Q: What does r2SCAN give for chlorine substituting for fluorine (Cl_F) (site 3 of 3) in CaVF₅ in C2/c (1 out of 20) (remark: doubtful)?
A: The calculated widest gap near the Fermi level is 1.998 eV.

Task: estimate the r2SCAN+SOC result for YTa₃N₆ in P2₁/m.
Answer: calculated widest gap near the Fermi level 0.815 eV and calculated gap between filled and empty levels 0.815 eV

Q: What does HSE06 give for beryllium substituting for cadmium (Be_Cd) in CdCN₂ in R3̄m (1 out of 13)?
A: The calculated widest gap near the Fermi level is 3.647 eV and the calculated gap between filled and empty levels is 3.647 eV.

Q: What does HSE06 give for SrY2Te4 in Cmcm?
A: The calculated widest gap near the Fermi level is 1.173 eV and the calculated gap between filled and empty levels is 1.173 eV.

Q: What does DD-r2SCANH give for zinc substituting for copper (Zn_Cu) (site 2 of 3) in Ag₃Cu₃P₂S₈ in P1 (1 out of 6) (remark: doubtful)?
A: The calculated widest gap near the Fermi level is 1.202 eV.
When undoped Ag1.5Cu1.5PS4 (alloy, Pmn21) is measured, the band gap is 2.37 eV (diffuse reflectance).

Task: estimate the DD-PBE0 result for chlorine substituting for fluorine (Cl_F) in Sr₂CN₂F₂ in P3̄m1 (1 out of 8).
Answer: calculated widest gap near the Fermi level 6.726 eV and calculated gap between filled and empty levels 6.726 eV

Q: What does HSE06 give for silicon substituting for arsenic (Si_As) in CdSnPAs in I2₁2₁2₁ (1 out of 10)?
A: The calculated widest gap near the Fermi level is 0.666 eV and the calculated gap between filled and empty levels is 0.000 eV.

Task: estimate the optB86b-vdW result for nickel substituting for cadmium (Ni_Cd) in zinc-blende CdS in F4̄3m (1 out of 16).
Answer: calculated widest gap near the Fermi level 0.336 eV and calculated gap between filled and empty levels 0.000 eV
Experiment gives undoped CdS (sphalerite, F-43m) a band gap of 2.42 eV (298 K).